Calculated properties

crystal & space group & case & method & calculated band gap [eV] & observed \\
\hline
InBP$_2$ & P-4m2 & - & GW (G₀W₀@PBE) & 0.57 & - \\
Sn$_2$Pb$_2$SeTe$_3$ & Pm & - & DFT-PBEsol & 0.37 & - \\
TiTaNb$_2$ & Pmmm & fixed TiTaW$_2$ cell & DFT (LDA) & 0.00 & - \\
Sr2HfZrO6 & P4/mmm & - & rSCAN & 4.02 & - \\
In$_4$GaAl$_2$P$_7$ & R3m & - & DFT-PBE & 0.73 & - \\
Ga$_2$NP & P-4m2 & [100] axis strained by -3.6%, remaining dimensions unchanged & LDA (VWN) & 0.00 & - \\
PbSiC$_2$ & P3m1 & - & DFT-r2SCAN & 0.53 & - \\
BST50 (BaSrTi$_2$O$_6$) & P4/mmm & - & r2SCAN+D3(BJ) & 2.23 & Ba0.5Sr0.5TiO3 (alloy, Pm-3m): optical gap = 3.2 eV (film, spin-coated at 8000 rpm on Si, annealed at 850 C, Tauc plot from reflectance) \\
Mg$_2$HfSiO$_6$ & R3 & - & LDA (VWN) & 4.66 & - \\
TiPdSi$_2$ & Pmmm & - & revPBE & 0.00 & - \\
GeSb$_2$Se$_2$Te$_2$ & - & 2D sheet, uniaxial strain of +1% in the sheet plane, transverse to the shortest primitive vector & DFT (LDA) & 0.50 & - \\
Sb$_4$As$_3$I$_3$ & C2/m & (001) plane strained biaxially by -2% & DFT (LDA) & 0.00 & - \\
InGa$_5$Sc$_2$N$_8$ & P-42m & - & PBE0+D3(BJ) & 3.96 & - \\
indium oxybromide (InOBr) & Pmmn & - & vdW-DF-cx & 1.88 & - \\
SrPbTi$_2$O$_6$ & P4/mmm & P4/mmm-type order, 33% pairs of dissimilar atoms & DFT-HSE06 & 3.24 & Pb0.5Sr0.5TiO3 (alloy): optical gap = 3.55 eV (film) \\
GeHfO$_4$ & P2$_1$ & - & HSE06@PBE & 6.19 & - \\
In$_2$Ga$_3$Al$_3$N$_8$ & Cm & [001] axis strained by +1.5%, remaining dimensions unchanged & DFT-PBE & 1.20 & - \\
MgZn$_3$O$_4$ & P3m1 & (0001) plane strained biaxially by -1% & GW (G₀W₀@PBEsol) & 2.54 & Mg0.25Zn0.75O (alloy, wurtzite, P63mc): band gap = 3.8 eV (film, 300 K, optical absorption) \\
YScTi$_2$O$_7$ & C2 & -2% [100] uniaxial strain & DFT-PBEsol & 3.69 & - \\
Al$_4$N$_3$P & Pm & - & HSE06@PBE & 1.38 & - \\
HgBe$_3$S$_2$Se$_2$ & Pmm2 & - & HSE06@PBE & 2.36 & - \\
Li$_8$HfO$_6$ & R-3 & +3% equibiaxial strain in (0001), other strain components zero & HSEsol & 6.83 & - \\
SiGe & Ama2 & +1.5% shear, axes [001] and [010] & GW (G₀W₀@PBE) & 0.77 & Si0.5Ge0.5 (alloy, amorphous): optical gap = 1.45 eV (film, hydrogenated a-Si,Ge:H, about 50 at.% Ge, glow discharge, Tauc plot) \\
α-sodium trioxovanadate(V) & - & (001) plane strained biaxially by +1% & r2SCANh & 4.38 & unstrained NaVO3 (C2/c): band gap = 3.1 eV (powder, 295 K, diffuse reflectance) \\